Within HSE, GaLa$_2$O$_2$ in I4/mmm, tetragonal is found to have a formation energy of -2.4 eV/atom. Within HSE, PtCoY$_2$ in P4/mmm, tetragonal is found to have a formation energy of -0.9 eV/atom. Within DFT-LDA, Ir$_5$Ag$_4$ in I4/mmm, tetragonal (remark: doubtful: it includes the strain energy of another functional's geometry) is found to have a formation energy of 0.1 eV/atom. Sr$_2$GeS$_4$ in P2$_1$/m, monoclinic was studied in HSE, where its formation energy equals -1.5 eV/atom. Within DFT-LDA, IrInF$_6$ in R-3, rhombohedral is found to have a formation energy of -2.1 eV/atom. Within GGA-PBEsol, Hg4Sn2S3Te3 in P3m1 is found to have a formation energy of -0.1 eV/atom. KNaZnCdSbAs in P3m1 was studied in r2SCAN+D3(BJ) (remark: doubtful: it includes the strain energy of another functional's geometry), where its formation energy equals -0.5 eV/atom. Co$_4$RuMo in F-43m, cubic was studied in rMS-RPBEl (remark: doubtful), where its formation energy equals 0.0 eV/atom. Al$_3$CuAg$_2$Mo$_2$ in P4mm, tetragonal was studied in r²SCAN, where its formation energy equals 0.1 eV/atom. Within GGA-PBEsol, CuLi$_8$ in I4/mmm, tetragonal is found to have a formation energy of 0.0 eV/atom. Within r2SCAN+D3(BJ), C$_{18}$H$_{10}$I$_2$O$_2$S$_2$ in P2$_1$/c, monoclinic is found to have a formation energy of -0.1 eV/atom. Al$_5$Cu$_2$NiRu$_2$ in Cm, monoclinic was studied in HSE, where its formation energy equals -0.4 eV/atom. Cu$_3$Ge in P6$_3$/mmc, hexagonal was studied in r²SCAN, where its formation energy equals 0.0 eV/atom. MoV$_3$C$_4$ in P4/mmm, tetragonal was studied in DFT-LDA (remark: doubtful: it includes the strain energy of another functional's geometry), where its formation energy equals -0.4 eV/atom. BaGe$_2$Te$_3$ in P-3m1, trigonal was studied in SCAN (remark: doubtful: it includes the strain energy of another functional's geometry), where its formation energy equals -0.6 eV/atom. Nb$_3$MnSi$_2$Sn$_2$ in P-6m2, hexagonal was studied in GGA-PBEsol, where its formation energy equals -0.2 eV/atom. Within vdW-DF-cx, WBaAs$_3$ in C2/m, monoclinic (remark: doubtful: it includes the strain energy of another functional's geometry) is found to have a formation energy of -0.2 eV/atom. Pt2Al3 in P-3m1 was studied in RPA@r2SCAN (remark: doubtful: it includes the strain energy of another functional's geometry), where its formation energy equals -1.0 eV/atom. When it is measured, the formation enthalpy is -475 kJ/mol (quoted from the de Boer and Pretorius compilations). CuMg$_2$Sr in Cmcm, orthorhombic was studied in BEEF-vdW, where its formation energy equals -0.1 eV/atom. Within r²SCAN, PtHfSi in P-62m, hexagonal is found to have a formation energy of -1.1 eV/atom. Al2Ga2N2PAs in Cm was studied in TM (remark: doubtful: it includes the strain energy of another functional's geometry), where its formation energy equals -0.4 eV/atom. HgZn$_3$Ag$_4$Zr$_8$ in Immm, orthorhombic was studied in MACE-MPA-0 (machine-learned potential), where its formation energy equals -0.1 eV/atom. Within vdW-DF-cx, ICl$_3$ in P-1, triclinic (remark: doubtful: it includes the strain energy of another functional's geometry) is found to have a formation energy of -0.4 eV/atom. In experiments on it, the formation enthalpy is -88.5 kJ/mol, or -0.229 eV/atom (298 K). Mg$_4$Hg$_2$S$_2$Te$_3$Se in Cm, monoclinic was studied in DFT-LDA (remark: doubtful: it includes the strain energy of another functional's geometry), where its formation energy equals -0.8 eV/atom.